{"formula": "BaLuCuS3", "sg": "Cmcm", "xc": "r2SCAN", "energy at which optical absorption first reaches 10 per micrometre [eV]": 3.412, "spectral reflectance at 589 nm [%]": 22.16, "refractive index n (λ = 589 nm)": 2.778, "k at 589 nm": 0.050, "refractive index n (λ = 193 nm)": 2.385, "k at 193 nm": 1.450}
{"formula": "Zr5SSe9", "sg": "P3m1", "case": "at 1.5 GPa", "xc": "PET-OMAD-S+D3(BJ) (machine-learned potential)", "volume [Å³ per atom]": 21.7}
{"formula": "niobium platinum silicide Nb2PtSi2", "sg": "Immm", "xc": "PBEsol", "computed band-gap energy [eV]": 0.00}
{"formula": "LiCu2InTiSe4", "sg": "P-42m", "xc": "DSH", "computed min. direct gap [eV]": 2.445}
{"formula": "alpha-Sr2VO4", "case": "+1.5% biaxial strain in the (001) plane", "xc": "mBEEF", "magnetic moment per atom [μB/atom]": 0.14}
{"formula": "tantalum molybdenum carbide Ta2Mo4C3", "sg": "C2/m", "case": "-1.6% biaxial strain in the (001) plane", "xc": "MACE-MPA-0 (machine-learned potential)", "strain energy per atom [meV per atom]": 7.963, "average in-plane stress (σ_xx + σ_yy)/2 (tensile > 0) [GPa]": -6.361}
{"formula": "Cd3ZnSeTe3", "sg": "P3m1", "xc": "GW (G₀W₀@HSE06)", "computed band-gap energy [eV]": 1.67}
{"formula": "Co3Pt2Pd2Ni", "sg": "P-4m2", "xc": "EAM (force field)", "bulk elastic modulus [GPa]": 218}
{"formula": "LiGeBiSe3", "sg": "P3m1", "xc": "LDA", "bulk elastic modulus [GPa]": 49}
{"formula": "strontium gallium oxide SrGa2O4", "sg": "Pnma", "xc": "GW (G₀W₀@PBE)", "computed band-gap energy [eV]": 4.52, "experimental value": "SrGa2O4 (phase not stated): optical gap 4.7 eV (optical absorption)"}
{"formula": "Sb2SSeTe", "sg": "C2/m", "xc": "r²SCAN+D3(BJ)", "remark": "without LO-TO splitting", "highest phonon wavenumber at q = 0 (without LO–TO splitting) [cm⁻¹]": 220}
{"formula": "C6H8Tl2O4", "sg": "P-1", "xc": "r²SCAN+D3(BJ)", "bulk elastic modulus [GPa]": 27}
{"formula": "iridium lithium copper germanide Ir8Li3CuGe4", "sg": "I4/mmm", "xc": "PET-OMAD-S (machine-learned potential)", "heat of formation [eV atom⁻¹]": -0.18}
{"formula": "Mn5Fe2Co3", "sg": "P4/mmm", "case": "+2% biaxial strain in the (100) plane, other dimensions held", "xc": "PBEsol", "remark": "doubtful: the average over energy may be far from the value at the Fermi level itself, and can even change the other way", "DOS near E_F (about ±0.2 eV) [states/eV per atom]": 0.973}
{"formula": "potassium thallium oxide KTlO", "sg": "C2/m", "case": "-3.6% uniaxial strain along [010]", "xc": "PBEsol", "ε_s": 10.1}
{"formula": "V-Au compound VAu3", "sg": "P6_3/mmc", "xc": "r2SCAN", "remark": "not the ground state", "density [g/cm^3]": 15.61, "average nearest-neighbor distance [angstrom]": 2.856, "lattice constant a [angstrom]": 5.776, "cell parameter along the c axis [angstrom]": 4.725, "average of the 12 shortest interatomic distances from the Au site [angstrom]": 2.892}
{"formula": "zinc molybdenum nitride ZnMoN2", "sg": "P6_3mc", "xc": "PBEsol", "DOS near E_F (about ±0.2 eV) [states/eV per atom]": 0.038}
{"formula": "MgCdNi4Ga2", "sg": "Cmmm", "xc": "PBEsol", "remark": "doubtful: it relaxed to a cell whose proportions differ from the given one's by over 8%", "computed band-gap energy [eV]": 0.00}
{"formula": "lead bismuth tantalum oxide Pb2BiTaO6", "sg": "C2/m", "case": "-3% biaxial strain in the (100) plane", "xc": "PBEsol", "direction-averaged hole mass m_h (harmonic mean) [m_e]": 0.485, "strain energy per atom [meV per atom]": 23.39, "average in-plane stress (σ_xx + σ_yy)/2 (tensile > 0) [GPa]": -8.381}
{"formula": "Fe-Ni-Zn compound FeNi6Zn", "sg": "P4/mmm", "xc": "PBEsol", "DOS near E_F (about ±0.2 eV) [states/eV per atom]": 0.788, "degree of spin polarisation around E_F [%]": -48.82, "maximum site-projected spin moment [μ_B]": 2.707, "MAE per atom (> 0 for easy axis) [meV per atom]": 0.002, "magnetocrystalline anisotropy constant K (K > 0 for an easy axis) [MJ/m³]": 0.031, "m_L (most magnetic element) [μ_B]": 0.048}
{"formula": "magnesium mercury zinc sulfide MgHg2Zn2S5", "sg": "C222_1", "xc": "HSE06", "computed band-gap energy [eV]": 1.77}
{"formula": "Ag-Pd-Sn compound Ag5Pd5Sn2", "sg": "Pmmm", "xc": "HSE06", "remark": "doubtful: it includes the strain energy of another functional's geometry", "heat of formation [eV atom⁻¹]": -0.28}
{"formula": "Nb-Au-Al compound Nb2AuAl", "sg": "I4/mmm", "xc": "vdW-DF3-opt1", "DOS near E_F (about ±0.2 eV) [states/eV per atom]": 0.731, "mean Fermi velocity ⟨v_F⟩ [10⁵ m/s]": 4.100}
{"formula": "Fe-Co-Ni compound FeCo4Ni4", "sg": "I4/mmm", "xc": "PBEsol", "heat of formation [eV atom⁻¹]": -0.01}
{"formula": "HfTiS2Se2", "sg": "P2/m", "xc": "rev-vdW-DF2", "computed band-gap energy [eV]": 0.00}
{"formula": "C6H18N8O6S2", "sg": "P-1", "case": "-3.6% biaxial strain in the (001) plane", "xc": "rVV10", "average electron effective mass [m_e]": 2.49}
{"formula": "fcc Ni", "case": "+1.5% uniaxial strain along [111], other dimensions held", "xc": "r2SCAN", "DOS near E_F (about ±0.2 eV) [states/eV per atom]": 1.323, "mean Fermi velocity ⟨v_F⟩ [10⁵ m/s]": 3.330, "degree of spin polarisation around E_F [%]": -78.12, "maximum site-projected spin moment [μ_B]": 0.742, "strain energy per atom [meV per atom]": 2.669, "uniaxial tensile stress (negative in compression) [GPa]": 5.786, "experimental value": "unstrained Ni (Fm-3m): ordered moment 0.6 μB (for Ni, reduced to saturation at 0 K)"}
{"formula": "Zn2Sn2BiAsSb2", "sg": "P1", "xc": "PBEsol", "lattice constant a [angstrom]": 6.183, "lattice constant b [angstrom]": 6.233, "cell parameter along the c axis [angstrom]": 7.633, "density [g/cm^3]": 6.168, "average nearest-neighbor distance [angstrom]": 2.578, "shortest Sn–X distance (X in the first shell) [angstrom]": 2.663}
{"formula": "Bi2SbGaS6", "sg": "R3m", "xc": "LDA", "remark": "doubtful", "average electron effective mass [m_e]": 0.27}
{"formula": "LaRu2GeSi", "sg": "I4mm", "case": "+2.25% biaxial strain in the (001) plane, other dimensions held", "xc": "r2SCAN", "average nearest-neighbor distance [angstrom]": 2.592, "shortest Ru–X distance (X in the first shell) [angstrom]": 2.398, "longest Ru bond length in the first coordination shell [angstrom]": 2.474}
{"formula": "platinum palladium selenide Pt2PdSe6", "sg": "P-31m", "xc": "PBEsol+DMFT", "maximum PM-phase persistent d-shell moment [μ_B]": 0.055, "largest instantaneous d-shell moment m_inst [μ_B]": 0.944, "quasiparticle mass renormalisation": 1.030}
{"formula": "CdS", "sg": "R3m", "case": "+3% uniaxial strain along [1-100]", "xc": "r2SCAN", "direction-averaged hole mass m_h (harmonic mean) [m_e]": 0.416, "strain energy per atom [meV per atom]": 3.336, "uniaxial tensile stress (negative in compression) [GPa]": 1.517, "experimental value": "unstrained CdS (P63mc): hole mass 0.8 m_e (density-of-states)"}